DFT results

Crystal  Symmetry  Case  Theory  Remark  Result  experiment
Li7TaAs4  C2/c  -  DFT (PBEsol)  -  energy of formation -0.7 eV per atom  -
Sn3STe2  P-3m1  -  DFT (PBE)  -  bulk modulus 44 GPa  -
BiCo3InS2  R-3m  -  DFT (PBE)  -  density of states within about 0.2 eV of the Fermi level 0.469 states/eV per atom; spin polarisation near the Fermi level 34.72 %; largest spin moment on one atom 0.312 μB  -
CuBiOTe  P4/nmm  -1% biaxial strain in the (001) plane  DFT (PBEsol)  doubtful  density of states within about 0.2 eV of the Fermi level 0.109 states/eV per atom  -
SnCdCu2O4  P312  (10-10) in-plane biaxial strain of +3%, no out-of-plane cell relaxation  DFT-LDA  -  density of states within about 0.4 eV of the Fermi level 0.214 states/eV per atom  -
Sn4SSeTe2  Pm  -0.8% isotropic strain within the (001) plane  MACE-MPA-0 (machine-learned potential)  doubtful: it relaxed to a cell whose proportions differ from the given one's by over 8%  volume 31 Å³ per atom  -
Li2BiSbO6  P4/m  -  PET-MAD-S 1.6 (machine-learned potential)  -  volume 12 Å³ per atom  -
rock-salt indium mononitride  -  -  PBE+D3  without LO-TO splitting  top optical phonon 264 cm⁻¹  InN (F-43m): highest zone-centre phonon 457 cm⁻¹ (film, Raman scattering)
Ta2Si4C3Ge3  P3m1  -  rev-vdW-DF2  -  volume 15 Å³ per atom  -
ordered Ni2Ge0.5Si0.5  P-6m2  under an applied pressure of 2.5 GPa  DFT (PBEsol)  -  volume 11 Å³ per atom  -
ordered Rb0.5K0.5Au  Fm-3m  under an applied pressure of 4 GPa  MACE-MPA-0 (machine-learned potential)  -  lowest optical phonon at the zone centre (negative if imaginary) 43.79 cm⁻¹  -
ordered Mg0.6Zn0.4S  Immm  -2% uniaxial strain parallel to [010]  PET-OMat-S (machine-learned potential)  -  energy relative to the unstrained cell 2.436 meV/atom; uniaxial stress, positive in tension -2.361 GPa  -
ordered MoS1.5Se0.5  -  freestanding sheet  rSCAN  doubtful  electron affinity 4.6 eV  -
PbGe3Si2N8  Pm  -2.4% uniaxial strain parallel to [010]  DFT (PBE)  -  lattice constant a 8.035 Å; lattice constant b 3.033 Å; lattice constant c 8.175 Å; density 5.598 g/cm³; mean distance to the nearest neighbour 1.811 Å; shortest distance from Pb to its first shell of neighbours 2.089 Å  -
NaCl-type barium monoselenide  -  -  r2SCAN meta-GGA  -  melting point 2342 K  melting point 2053 K (phase diagram)
α-titanium nitride bromide  -  +0.75% isotropic strain within the (001) plane  DFT-LDA  -  lowest optical phonon at the zone centre (negative if imaginary) 75.27 cm⁻¹  -
GaB3SbAs3  Ima2  Cm ordering, 42% unlike pairs  HSE06 hybrid DFT  -  calculated band gap 1.0 eV  -
orthorhombic barium dichloride  -  -  DFT (PBE)  -  volume 30 Å³ per atom  volume 29.24 Å³/atom (diffraction)
niningerite (magnesium monosulfide)  -  +3% isotropic strain within the (001) plane  PBE+D3  -  volume 18 Å³ per atom  unstrained MgS (Fm-3m): volume 17.61 Å³/atom (diffraction)
YAlO3 (yttrium monoaluminate)  Imma  -0.75% uniaxial strain parallel to [001]  DFT (PBEsol)  -  calculated band gap 4.4 eV  -
zinc-blende boron monophosphide  F-43m  -  GFN1-xTB (tight binding)  -  mean electron mass 0.52 electron masses  electron mass 0.67 m_e (zincblende, 300 K)
SnSr2S4  Ama2  +2.4% isotropic strain within the (010) plane  DFT (PBEsol)  -  longest distance from S to its first shell of neighbours 2.431 Å; strain normal to the (010) plane -1.849 %  -
B2 ruthenium monoaluminide  Pm-3m  -  r2SCAN meta-GGA  -  lattice constant a 2.982 Å; density 8.019 g/cm³; mean distance to the nearest neighbour 2.582 Å  a = 2.992 Å (quoted from Fleischer et al.), density 7.95 g/cm³ (B2)
TiSnSr2O6  P4/mmm  -  BLYP  -  volume 13 Å³ per atom  -